Simulation summary

CuGeAsSe (space group Pca21), (010) surface / r2SCAN / surface energy per unit area: 0.3 J m-2
K₃NaP₂O₆F₂ (space group P3̄m1) / diffusion Monte Carlo on cohesion (with LDA's fixed nodes) / DMC cohesive energy: 4.67 eV atom⁻¹
Mn₄Co₈GaSi₃ (manganese cobalt gallium silicide) (space group R3̄m) / PBEsol+DMFT at 600 K with a fixed double counting / magnetic-ion character at the poorer band edge in DMFT, set to 0 if gapless or if a wide band determines the gap: 0.00 % / site-averaged persistent magnetic moment μ_Mn in DMFT: 3.31 Bohr magnetons
Sr₃AlAs₃ (strontium aluminum arsenide) (space group Cmce) / HSE06 / mean atomic volume: 29 A^3/atom [experimental value: volume 28.48 Å³/atom (200 K, diffraction)]
Mg2GaPN4 (space group Pmn21) / derived from the RPA on the volume (on r2SCAN's orbitals) / RPA mass density: 3.877 g cm⁻³
La3SnSi (space group Cmmm), (201) surface / r2SCAN / surface energy per unit area: 0.9 J m-2
NaAl₃Si₃O₁₁ (space group P2₁/c) / r2SCAN / ΔHf: -3.1 eV atom⁻¹
alpha-tellurium dioxide (space group P4₁2₁2) / diffusion Monte Carlo on cohesion (with LDA's fixed nodes, against r2SCAN+rVV10) / ΔE_coh (DMC − DFT): -0.35 eV atom⁻¹